Calculated properties

NaTl-type lithium aluminide | DFT-r2SCAN | volume: 16.0 Å^3/atom
westerveldite (iron monoarsenide), (100) biaxial strain, ε = -0.75% | LAK (remark: doubtful) | density of states within about 0.2 eV of the Fermi energy: 0.067 states/eV per atom
gallium monoarsenide (P63/mmc, hexagonal) | GFN1-xTB (tight binding) (remark: doubtful: it relaxed to a cell whose proportions differ from the given one's by over 8%) | volume: 31.1 Å^3/atom [measured: GaAs (F-43m): volume 22.59 Å³/atom (diffraction)]
RuCoNiSi6 (Imm2, orthorhombic) | PET-OMat-S (machine-learned potential) (remark: without LO-TO splitting) | highest-frequency Γ mode without LO–TO splitting: 363 cm-1
Ge3Si (R-3m), +4.5% shear strain between [11-20] and [1-100] | HSE03 | theoretical band-gap energy: 0.32 eV
LiBiSn2O6 (P4/mmm, tetragonal) | SevenNet-0+D3(BJ) (machine-learned potential) | C44: 60.76 GPa | Poisson's ratio from the Hill-averaged bulk and shear moduli: 0.295 | vL (polycrystal): 6.138 km s⁻¹ | isotropic aggregate VS: 3.308 km s⁻¹ | θD from elastic constants: 464.7 K
rutile-type tungsten(IV) oxide | DFT-r2SCAN (remark: doubtful) | density of states within about 0.2 eV of the Fermi energy: 0.214 states/eV per atom
Si2GeO6 (C222, orthorhombic) | PW91 (remark: doubtful) | mh* (harmonic average over directions): 3.038 m_0
TiWSi4 (F222), -0.8% biaxial strain in the (001) plane | DFT-PBEsol | density of states within about 0.2 eV of the Fermi energy: 0.331 states/eV per atom | strain energy per atom: 2.035 meV atom⁻¹ | average in-plane normal stress (+ tensile, − compressive): -2.825 GPa
VMoSSeTe2 (P3m1, trigonal), at 1 GPa | WC | density of states within about 0.4 eV of the Fermi energy: 0.371 states/eV per atom | spin polarization ratio near the Fermi energy: -21.66 % | maximum local spin moment: 0.647 μB
Hf5TaN6 (P2/m) | PET-OMat-S (machine-learned potential) | GH: 125.5 GPa | Hill-averaged Young's modulus: 325.6 GPa | Poisson's ratio from the Hill-averaged bulk and shear moduli: 0.297 | vL (polycrystal): 5.586 km s⁻¹ | isotropic aggregate VS: 3.000 km s⁻¹ | θD from elastic constants: 442.0 K
AuAg4 (Ccce, orthorhombic), lattice parameters set to AuSn4 values | DFT-r2SCAN (remark: doubtful: a control may not isolate what it is meant to, or may not be quite as described) | density of states within about 0.2 eV of the Fermi energy: 0.321 states/eV per atom
Pb2CdI6 (P3m1, trigonal) | HSE06@PBE | theoretical band-gap energy: 2.65 eV
KInP2S7 (C2, monoclinic), (001) biaxial strain, ε = -0.75% | DFT (LDA) | mh* (harmonic average over directions): 1.035 m_0
Ga2NP (P3m1, trigonal) | DFT-PBE | volume: 16.1 Å^3/atom
alpha-Si3N4 (P31c), -0.8% biaxial strain in the (10-10) plane | HSE06@PBE | theoretical minimum direct band gap: 6.078 eV [measured: unstrained Si3N4 (P31c): optical gap 5.6 eV (powder, diffuse reflectance edge)]
BiSbTe3 (P21/m, monoclinic) | PET-OMat-S+D3(BJ) (machine-learned potential) | volume: 32.9 Å^3/atom
cubic perovskite lanthanum aluminium oxide, [001], [110] shear strain component = +2.25% | DFT-r2SCAN | mh* (harmonic average over directions): 0.938 m_0
cristobalite-type BAsO4 (I-4), +1% uniaxial strain along [110] | DFT-PBE | theoretical band-gap energy: 4.26 eV
ordered NiGe0.25Si0.75 (Pm, monoclinic), +1.6% uniaxial deformation along [001], cell otherwise fixed | DFT-PBE | density of states within about 0.2 eV of the Fermi energy: 0.319 states/eV per atom | strain energy per atom: 1.968 meV atom⁻¹ | uniaxial tensile stress (negative in compression): 3.052 GPa
Ga5As3Sb2 (R3m), +1% biaxial strain in the (0001) plane | DFT-PBE | lattice constant a: 4.246 angstrom | lattice parameter c: 51.22 angstrom | calculated density: 5.089 g/cm³ | average nearest-neighbour interatomic distance: 2.535 angstrom | min. As–1NN distance: 2.485 angstrom | maximum first-shell As–neighbour separation r_max: 2.569 angstrom
Zr2CO (P63/mmc, hexagonal) | DFT-r2SCAN | calculated density: 6.809 g/cm³ | average nearest-neighbour interatomic distance: 2.302 angstrom | lattice constant a: 3.249 angstrom | lattice parameter c: 11.23 angstrom | average distance from the O site to its 6 nearest neighbors: 2.433 angstrom
lanthanum orthotantalate (P-4m2, tetragonal) | HSE06@PBE | theoretical band-gap energy: 3.89 eV
body-centered tetragonal indium metal | PW91 | volume: 27.2 Å^3/atom [measured: volume 25.49 Å³/atom (diffraction)]